* ordered Cd0.5Hg0.5Te (space group Pmn2_1), 1 GPa: PET-OMat-S (machine-learned potential) (remark: without LO-TO splitting) highest Γ-point phonon frequency 145 cm⁻¹
* TiPtS3Se (space group P3m1), -0.8% biaxial strain in the (0001) plane: rVV10 (remark: without LO-TO splitting) highest Γ-point phonon frequency 335 cm⁻¹
* zirconium tin platinum sulfide ZrSnPtS6 (space group P3m1), +2.25% shear deformation between [1-100] and [0001]: rVV10 (remark: without LO-TO splitting) highest Γ-point phonon frequency 339 cm⁻¹
* Mn2CoGa intermetallic (space group P4mm), using the Mn2CoAl cell parameters: AM05 (remark: doubtful) magnetization M 0.55 μ_B/atom [lab value: Mn2CoGa (F-43m): net moment = 0.512 μB/atom (at 2 K, by magnetometry, on a single crystal)]
* CoPS (space group Pmn2_1): PET-OMat-S (machine-learned potential) bulk modulus B0 145 GPa
* TaMn2 intermetallic (space group I4/mmm): DFT (r2SCAN) mean atomic volume 13.1 Å³/atom [lab value: TaMn2 (P63/mmc): volume = 13.26 Å³/atom (diffraction)]
* cesium cadmium arsenide CsCdAs (space group P4/nmm): SevenNet-0 (machine-learned potential) elastic constant C11 22.90 GPa, elastic constant C12 6.58 GPa, elastic constant C13 6.95 GPa, elastic constant C33 3.46 GPa, elastic constant C44 7.12 GPa
* ordered GaP0.75Sb0.25 (space group Amm2), using the In4P3Sb cell parameters: optPBE-vdW computed VBM–CBM gap 0.00 eV